DFT results

Formula, Method, V/N [A^3/atom], measured
D019 Ni3Sn, r2SCAN, 12.6, volume = 12.89 Å³/atom (diffraction)